Computed values

[HSE06 hybrid DFT] orthorhombic germanium selenide, sheet, 3 ML: theoretical VBM–CBM gap = 1.41 eV [observed: GeSe (Pnma): band gap 1.26 eV (nanostructure, 4 layers, diffuse reflectance)]
[vdW-DF-C09] GaScN2 (space group #156), (11-20) facet, film 5.1 angstroms in thickness: theoretical VBM–CBM gap = 1.48 eV
[HSE06 hybrid DFT] GeSb2S2Te2 (space group #160), sheet, 1L: theoretical VBM–CBM gap = 0.87 eV
[r2SCAN meta-GGA] Hf3Zr3C2N4 (space group Pm): theoretical VBM–CBM gap = 0.00 eV
[PBE0] geikielite (MgTiO3) (space group R-3): theoretical VBM–CBM gap = 6.06 eV [observed: band gap 3.7 eV (geikielite)]
[DFT-LDA] PtZrS2Se2 (space group #6), sheet, 2 ML: theoretical VBM–CBM gap = 0.40 eV
[HSE06@PBE] AlGaPSb, (11-20) film, around 8 Å in thickness, indices relative to the ordered structure's axes, outermost Sb exchanged for N: theoretical VBM–CBM gap = 2.00 eV
[HSE06 hybrid DFT] HfTiO4 (space group I41md), (110) surface, 9.4 Å film: theoretical VBM–CBM gap = 4.64 eV [observed: HfTiO4 (orthorhombic, Pbcn): optical gap 3.42 eV (film, annealed, indirect allowed transition, XPS Hf:Ti 0.38:0.62, optical absorption)]
[HSE06 hybrid DFT] BiAsSb2S6 (space group #8): theoretical VBM–CBM gap = 1.46 eV
[DFT (PBEsol)] BYNO (space group #225), (110) facet, film 12.0 angstroms in thickness: theoretical VBM–CBM gap = 2.55 eV [observed: bulk Ba2YNbO6 (Fm-3m): band gap 3.8 eV (powder, diffuse reflectance)]
[DFT (PBEsol)] SiTe2 (space group I-42d), (110) surface, 20.0 Å film: theoretical VBM–CBM gap = 0.87 eV
[r2SCAN meta-GGA] pseudobrookite magnesium dititanate, (001) facet, film 15.2 angstroms in thickness: theoretical VBM–CBM gap = 2.56 eV [observed: bulk MgTi2O5 (Cmcm): band gap 3.6 eV (298 K)]